{"compound": "cubic YCu", "space_group": "Pm-3m, #221", "method": "DFT (PBE)", "lattice constant a [Å]": 3.474, "density [g/cm³]": 6.039, "mean distance to the nearest neighbour [Å]": 3.008, "measured": "a = 3.477 Å (300 K)"}
{"compound": "trigonal Ga3Al3N5P", "space_group": "P3m1, #156", "method": "PET-MAD-S 1.6 (machine-learned potential)", "bulk modulus [GPa]": 165}
{"compound": "cubic RuSi2", "space_group": "Fm-3m, #225", "method": "DFT (PBEsol)", "volume [Å³/atom]": 14.9}
{"compound": "monoclinic ordered Mg0.25Cd0.75O", "space_group": "Pm, #6", "method": "DFT (PBE)", "remark": "doubtful: it includes the strain energy of another functional's geometry", "formation energy [eV/atom]": -1.30}
{"compound": "monoclinic ordered Cd0.2Mg0.8O", "space_group": "Cm, #8", "method": "DFT (PBE)", "remark": "doubtful: it includes the strain energy of another functional's geometry", "formation energy [eV/atom]": -2.28}
{"compound": "cubic Li6AsO5Cl", "space_group": "F-43m, #216", "method": "AM05", "calculated smallest direct gap [eV]": 3.836}
{"compound": "hexagonal CoSb6Te2", "space_group": "P-62m, #189", "method": "DFT (PBEsol)", "formation energy [eV/atom]": 0.13}
{"compound": "monoclinic PbBi", "space_group": "C2/m, #12", "system": "ε_[100] = +1%, uniaxial", "method": "PET-OMAD-S (machine-learned potential)", "remark": "doubtful: it relaxed to a cell whose proportions differ from the given one's by over 8%", "volume [Å³/atom]": 33.0}
{"compound": "monoclinic HfTaC2", "space_group": "P2/m, #10", "system": "P4/mmm ordered phase", "method": "SCAN", "remark": "doubtful: it includes the strain energy of another functional's geometry", "energy relative to the Pm order [meV/atom]": 17.07}
{"compound": "trigonal ZrSnSe4", "space_group": "P-3m1, #164", "system": "+2.4% equibiaxial strain in (0001)", "method": "PBE+D3(BJ)", "lattice constant a [Å]": 3.873, "lattice constant c [Å]": 23.67, "density [g/cm³]": 5.677, "mean distance to the nearest neighbour [Å]": 2.723, "shortest distance from Se to its first shell of neighbours [Å]": 2.709, "longest distance from Se to its first shell of neighbours [Å]": 2.738}
{"compound": "orthorhombic ordered Al0.5Ga0.5As", "space_group": "Ima2, #46", "method": "MACE-MPA-0 (machine-learned potential)", "volume [Å³/atom]": 23.5}
{"compound": "hexagonal Ir6TaGeSi", "space_group": "P-6, #174", "method": "DFT (PBEsol)", "density of states within about 0.2 eV of the Fermi level [states/eV per atom]": 0.671}
{"compound": "orthorhombic CuCo2Ge2", "space_group": "Pmma, #51", "system": "-1.6% equibiaxial strain in (100)", "method": "DFT (PBE)", "longest distance from Ge to its first shell of neighbours [Å]": 2.628, "strain normal to the (100) plane [%]": 1.237}
{"compound": "ordered SnS1.25Se0.75", "system": "isolated sheet", "method": "DFT (PBEsol)", "remark": "doubtful", "electron affinity [eV]": 5.19}
{"compound": "Zr3Zn", "space_group": "Pmm2", "method": "DFT (PBEsol)", "density of states within about 0.2 eV of the Fermi level [states/eV per atom]": 1.031}
{"compound": "w-BN", "space_group": "P63mc, #186", "system": "-2.4% equibiaxial strain in (0001)", "method": "PET-OMAD-S (machine-learned potential)", "remark": "without LO-TO splitting", "highest zone-center phonon [cm-1]": 1155, "measured": "unstrained BN (hexagonal, P63/mmc): highest zone-centre phonon 1370 cm⁻¹ (Lorentz oscillator parameters from literature infrared data)"}